DFT results

1. Ag3Pd2Y4La3 in P4/mmm: r²SCAN atomic volume 25.7 Å^3/atom
2. fluorite-type barium chloride: r2SCAN+rVV10 atomic volume 32.3 Å^3/atom [measured: volume = 32.95 Å³/atom (diffraction)]
3. YBiTe6 in Amm2: r2SCAN+rVV10 atomic volume 30.7 Å^3/atom
4. Ba2B3S6Cl in P-6: HSE atomic volume 28.8 Å^3/atom
5. Be2Zr2P3 in R-3m: r²SCAN atomic volume 15.6 Å^3/atom
6. TlZn2Sb2 in I4cm: r²SCAN atomic volume 26.3 Å^3/atom
7. ordered Cs2Te0.5S2.5 in P1: r2SCAN+rVV10 atomic volume 34.5 Å^3/atom
8. wolframite-type magnesium molybdate: HSE atomic volume 10.8 Å^3/atom [measured: MgMoO4 (C2/m): volume = 13.23 Å³/atom (293 K, diffraction)]
9. Lu2CaBaF10 in I4/mmm: r²SCAN atomic volume 13.4 Å^3/atom
10. ThK2As2O6 in R-3m: r2SCANh atomic volume 17.2 Å^3/atom
11. BiPbAgSe3 in P3m1: r2SCAN+rVV10 atomic volume 26.0 Å^3/atom
12. AlCo5Li2O8 in Immm: r2SCAN+U atomic volume 9.2 Å^3/atom